At the r2SCAN+rVV10 level, Mn2Ag5Ga (space group Pbam) (remark: not the ground state) shows a volume of 17 Å³/atom.
According to r²SCAN, ZrTi6C2N5 (space group Cm) (uniaxial strain ∥ [010]: -1%) has a longest distance from Ti to its first shell of neighbours of 2.270 Å and a mean transverse strain of 0.209 %.
At the PBEsol level, Fe2Co2Sn (space group R-3m) shows a bulk modulus of 182 GPa.
According to MACE-MPA-0 (machine-learned potential), chromium(II) oxide (space group P42/mmc) (-1.6% isotropic strain within the (001) plane) (remark: doubtful: it relaxed to a cell whose proportions differ from the given one's by over 8%) has a volume of 13 Å³/atom.
At the PBEsol level, CsNa2Bi (space group R-3m) shows an elastic constant C44 of 5.86 GPa, a Poisson's ratio (Hill average) of 0.167, a longitudinal speed of sound in a polycrystal of 2.202 km/s, a transverse speed of sound in a polycrystal of 1.392 km/s and an elastic Debye temperature of 134.3 K.
At the PBEsol level, SrHOF (space group P63mc) (+3% shear strain between [1-100] and [11-20]) shows a mean electron mass of 0.49 m_e.
According to PBEsol, Ti2RuNi2Al5 (space group P4/mmm) has an energy of formation of -0.6 eV/atom.
According to PBEsol, scheelite-type barium molybdate (uniaxial strain ∥ [100]: +3%) has a hole mass (harmonic mean over directions) of 2.901 m_e, an energy relative to the unstrained cell of 2.186 meV/atom and a uniaxial stress, positive in tension of 1.548 GPa.
According to PBEsol, alpha-CTa2 has a volume of 14 Å³/atom. In the lab, it shows a volume of 13.77 Å³/atom (293 K, diffraction).
At the PBEsol level, iron chromium sulfide (space group Fd-3m) (uniaxial strain ∥ [001]: -0.5%) shows a net moment of 0.3 μB/atom. In experiments on unstrained FeCr2S4 (normal spinel, Fd-3m), the saturation moment per atom is 0.2686 μB (single crystal, 4.2 K, SQUID magnetometry).
At the SevenNet-l3i5 (machine-learned potential) level, V3Al2C2N3 (space group R3m) (remark: without LO-TO splitting) shows a top optical phonon of 872 cm-1.
At the PBEsol level, DyCuNiGe2 (space group I-4m2) (-4.5% axial strain along [100] at fixed cross-section) shows a mean distance to the nearest neighbour of 2.469 Å, a shortest distance from Dy to its first shell of neighbours of 3.020 Å and a longest distance from Dy to its first shell of neighbours of 3.246 Å.
According to r²SCAN, ordered Ge1.5Si1.5C2 (space group R3m) has a density of states within about 0.2 eV of the Fermi level of 0.204 states/eV per atom.
According to HSE06+D3(BJ), C2N4O4S3 (space group C2/c) (at 3 GPa) has a calculated smallest direct gap of 2.521 eV and a hole mass (harmonic mean over directions) of 1.911 m_e.
According to MS-B86bl, Pt4Ag2InGa (space group P4/mmm) (-2% isotropic strain within the (001) plane) has a density of states within about 0.4 eV of the Fermi level of 0.290 states/eV per atom.
At the HSE06 level, enargite-type copper selenophosphate (+3% axial strain along [100] at fixed cross-section) (remark: doubtful: the result may owe much to the strain of another method's geometry) shows a calculated band gap of 1.1 eV. When unstrained Cu3PSe4 (Pmn21) is measured, the band gap is 1.35 eV (optical band gap).